Calculated properties

Compound & Space group & System & Method & Remark & Highest zone-center phonon frequency [cm-1] & measured \\
\hline
LiSnAs & P63mc, No. 186 & - & PET-OMAD-S (machine-learned potential) & doubtful: it relaxed to a cell whose proportions differ from the given one's by over 8%; without LO-TO splitting & 302 & - \\
AlGa3P2As2 & P3m1 & at 4 GPa & HSE06 & without LO-TO splitting & 450 & - \\
BaHgAsH & P4/nmm, No. 129 & (001) plane strained biaxially by -1% & r2SCAN & without LO-TO splitting & 776 & - \\
La2LuNi2 & Cmmm, No. 65 & - & MACE-MPA-0 (machine-learned potential) & without LO-TO splitting & 144 & - \\
Ba2CrSbO6 & Fm-3m, No. 225 & - & PET-OMat-S (machine-learned potential) & without LO-TO splitting & 711 & - \\
dicalcium cuprate (Ca2CuO3) & Immm, No. 71 & +1.5% [001] uniaxial strain & r2SCAN & without LO-TO splitting & 679 & unstrained Ca2CuO3 (Immm): highest zone-centre phonon = 670 cm⁻¹ (powder, FTIR transmission) \\
BaCoPtP2 & I-4m2, No. 119 & - & r2SCAN & without LO-TO splitting & 351 & - \\
WMnIrRh & I-4m2, No. 119 & - & r2SCAN & not the ground state; without LO-TO splitting & 242 & - \\
LiClF2 & P63/mmc, No. 194 & - & GAM & without LO-TO splitting & 549 & - \\
Ga2AlAs3 & P63mc, No. 186 & - & r2SCAN & without LO-TO splitting & 383 & - \\
ordered Mg0.5Hg0.5S0.25Te0.75 & Pmm2, No. 25 & - & r2SCAN & without LO-TO splitting & 340 & - \\
GeHfO3 & P21/m & - & PET-OMat-S (machine-learned potential) & without LO-TO splitting & 656 & - \\